Compound  Symmetry  System  Functional  Remark  Result  expt.
orthorhombic HfCrN<sub>2</sub>  Pmm2, no. 25  -  DFT (PBEsol)  -  near-Fermi-level density of states (DOS, window half-width ≈ 0.2 eV) 0.222 states/eV per atom; average Fermi velocity 2.346 10⁵ m/s  -
half-Heusler TbNiSb  F-43m, no. 216  -  DFT (PBEsol)  -  volume per atom 20.5 Å³/atom  volume = 21.11 Å³/atom (diffraction)
orthorhombic Hf<sub>2</sub>WVO<sub>8</sub>  Cmmm, no. 65  -  DFT (LDA)  doubtful: it includes the strain energy of another functional's geometry  formation energy from the elements -3.24 eV/atom  -
AlB2-type CrB<sub>2</sub>  P6/mmm, no. 191  P = 16 GPa  DFT (PBE)  -  bare c-axis plasma frequency ω<sub>p</sub>,c 6.322 eV; directionally averaged resistivity–mean free path product 6.099 10⁻¹⁶ Ω m²; bulk resistivity × MFP, basal plane 7.008 10⁻¹⁶ Ω m²; product of resistivity and electron mean free path along the c direction 4.843 10⁻¹⁶ Ω m²  -
tetragonal PdMn  P4/mmm, no. 123  -  DFT (PBEsol)  -  near-Fermi-level density of states (DOS, window half-width ≈ 0.4 eV) 0.531 states/eV per atom; ω<sub>max</sub>(Γ) of the simulation cell 223.9 1/cm; highest spin magnetic moment among all atomic sites 3.637 Bohr magnetons  PdMn (CuAuI type, P4/mmm): ordered moment = 4.4 μB (for Mn, 298 K, neutron diffraction)
3R-WS<sub>2</sub>  R3m, no. 160  -  PBE0@PBE  -  calculated band gap 2.02 eV  optical gap = 2.07 eV (3R)
monoclinic WAlB<sub>3</sub>  Cm, no. 8  -  SevenNet-0 (machine-learned potential)  -  bulk elastic modulus 221 GPa  -
monoclinic Cd<sub>5</sub>Zn<sub>2</sub>O<sub>7</sub>  C2/m, no. 12  -  SevenNet-l3i5 (machine-learned potential)  -  volume per atom 12.7 Å³/atom  -
CoNi3Si8  Cmmm  +3% uniaxial strain along [001], other dimensions held  DFT (PBE)  -  near-Fermi-level density of states (DOS, window half-width ≈ 0.4 eV) 0.235 states/eV per atom; strain energy 9.212 meV atom⁻¹; axial stress under uniaxial loading (tensile positive) 7.078 GPa  -
CoPt3Ni2  C2/m  +1.5% biaxial strain in the (001) plane  DFT (PBEsol)  -  volume per atom 13.2 Å³/atom  -
hexagonal NbSiC<sub>2</sub>  P6<sub>3</sub>mc, no. 186  P = 5 GPa  DFT (PBEsol)  -  unit-cell parameter a 3.178 Å; lattice parameter c 10.87 Å; D<sub>calc</sub> 5.064 g/cc; ⟨d<sub>NN</sub>⟩ 1.937 Å; distance from niobium to the closest atom in its first coordination shell 2.026 Å; longest Nb bond length in the first coordination shell 2.166 Å  -
orthorhombic SeO<sub>2</sub>  Pmc2<sub>1</sub>, no. 26  (001) biaxial strain, ε = +1%  PBE+D3(BJ)  -  orientationally averaged effective hole mass (harmonic average) 2.533 m_e; strain energy 0.537 meV atom⁻¹; average in-plane stress (tensile positive) 0.678 GPa  -
trigonal WNbS<sub>2</sub>Se<sub>2</sub>  P3m1, no. 156  (0001) biaxial strain, ε = +1.5%  GFN1-xTB (tight binding)  -  near-Fermi-level density of states (DOS, window half-width ≈ 0.2 eV) 0.795 states/eV per atom; strain energy 4.220 meV atom⁻¹; average in-plane stress (tensile positive) 2.396 GPa  -
tetragonal Pb<sub>3</sub>Ti<sub>2</sub>SiO<sub>9</sub>  P4/mmm, no. 123  P = 7.5 GPa  DFT (PBEsol)  -  calculated minimum direct band gap 1.079 eV  -
Cu2AsBr  R3m  -  PBE+D3  -  formation energy from the elements -0.02 eV/atom  -
trigonal LaAl<sub>2</sub>N<sub>3</sub>  P-3m1, no. 164  -  DFT (PBEsol)  -  volume per atom 11.1 Å³/atom  -
hexagonal LiHf<sub>5</sub>  P-62m, no. 189  -  DFT (PBE)  -  near-Fermi-level density of states (DOS, window half-width ≈ 0.2 eV) 1.170 states/eV per atom  -
zinc-blende SnGe  -  (001) biaxial strain, ε = +1.5%  DFT (LDA)  -  calculated band gap 0.00 eV  -
orthorhombic Pt<sub>2</sub>SiGe  Pmc2<sub>1</sub>, no. 26  uniaxial strain ∥ [100]: +0.75%  DFT (PBE)  -  near-Fermi-level density of states (DOS, window half-width ≈ 0.2 eV) 0.245 states/eV per atom; strain energy 0.302 meV atom⁻¹; axial stress under uniaxial loading (tensile positive) 0.921 GPa  -
rhombohedral Zn<sub>2</sub>SnGeO<sub>6</sub>  R3, no. 146  -  HSE06@PBE  -  calculated minimum direct band gap 3.446 eV  -
monoclinic In<sub>3</sub>Ga<sub>5</sub>N<sub>8</sub>  Pm, no. 6  (001) biaxial strain, ε = +1%  MACE-MPA-0 (machine-learned potential)  -  volume per atom 13.3 Å³/atom  -
hexagonal NdAuAl  P6<sub>3</sub>/mmc, no. 194  -  DFT (PBEsol)  -  magnetization M 1.13 μ_B/atom  -
cubic PbGe  F-43m, no. 216  -  DFT (PBEsol)  -  near-Fermi-level density of states (DOS, window half-width ≈ 0.2 eV) 0.175 states/eV per atom; average Fermi velocity 8.274 10⁵ m/s  -
tetragonal Fe<sub>2</sub>CoNi  P4/mmm, no. 123  -  DFT (PBEsol)  -  magnetization M 1.73 μ_B/atom  -